First-principles data

r²SCAN gives W3Re3Os2Al8 in P4mm a magnetization M of 0.0 μB per atom. GGA-PBE gives Al1 Ca1 Ge1 H1 in P3m1 a magnetization M of 0.0 μB per atom. GGA-PBE predicts that K1 O1 Tl1 in C2/m has a formation energy from the elements of -1.0 eV per atom. GGA-PBE predicts that SrZnSn in P63/mmc has a formation energy from the elements of -0.5 eV per atom. r²SCAN+U gives Co2 Na1 O4 in Pmma a volume of 11 Å^3/atom. r²SCAN+D4 predicts that Cl1 F1 H1 P1 in P-1 has a calculated band gap of 3.4 eV. r²SCAN gives Ag3 Al1 in Pm-3m a calculated band gap of 0.0 eV. r²SCAN+rVV10 predicts that Br4 Nb1 in Cc (spin-unpolarized) has a calculated band gap of 0.5 eV. r²SCAN+U predicts that Fe2 Ge1 Ni3 O8 in R-3m has a site magnetic moment (max.) of 3.70 Bohr magnetons, a μ0M of 0.33 T and an E(lowest non-FM order) − E(FM) of -133 meV per magnetic atom. r²SCAN predicts that Cl2 Mg1 O8 in R-3 has a volume of 14 Å^3/atom. As measured, Cl2 Mg1 O8 (P21/c) has a volume of 12.82 Å³/atom (296 K, diffraction). r²SCAN predicts that O3 Tm2 in Pmn2_1 has a formation energy from the elements of -3.8 eV per atom. Measurements on O3 Tm2 (cubic, Ia-3) find a formation enthalpy of -1888.7 kJ/mol (298 K). r²SCAN predicts that Ba2 Cr1 S4 in P2_1/m has a calculated minimum direct band gap of 0.85 eV.